{"compound": "Pt3Cd", "space_group": "Pm-3m", "system": "+1.6% biaxial strain in the (001) plane", "method": "r2SCAN meta-GGA", "remark": "without LO-TO splitting", "top zone-centre optical mode [cm-1]": 186}
{"compound": "ScSb3Se4S2", "space_group": "Pm, No. 6", "method": "vdW-DF-cx", "volume [Å3/atom]": 25.1}
{"compound": "IrCuMg4", "space_group": "P4/mmm, No. 123", "system": "constrained to the IrCuIn4 lattice", "method": "HSE06 hybrid DFT", "near-Fermi-level density of states (DOS, window half-width ≈ 0.2 eV) [states/eV per atom]": 0.294}
{"compound": "AlB2-type chromium diboride", "system": "ε_biax = +2.25% in the (11-20) plane, all other strains zero", "method": "HSE06 hybrid DFT", "theoretical E_g [eV]": 0.00, "experimental value": "unstrained CrB2 (P6/mmm): band gap = 0 eV (a metal, no gap)"}